DFT results

formula & space group & measured & theory & result \\
\hline
Mn3O4 & I41/amd & ordered moment 3.17 μB (hausmannite, for Mn, 29 K, octahedral B' site) & B3LYP & site-resolved spin magnetic moment of Mn 4.04 μ_B \\
Heusler Mn$_2$VAl & #225 & ordered moment 1.5 μB (for Mn, give or take 0.3, by neutron diffraction), ordered moment 0.9 μB (for V, by neutron diffraction) & PBE & site-resolved spin magnetic moment of Mn 1.39 μ_B; site-resolved spin magnetic moment of V 0.75 μ_B \\
cubic MnGa$_4$ & #229 & ordered moment 0.8 μB (cubic PtHg4 type, for Mn, 1.5 K, neutron powder diffraction) & RPBE & site-resolved spin magnetic moment of Mn 1.36 μ_B \\
MnGeAs2 & I-42d & - & revPBE & site-resolved spin magnetic moment of Mn 3.84 μ_B \\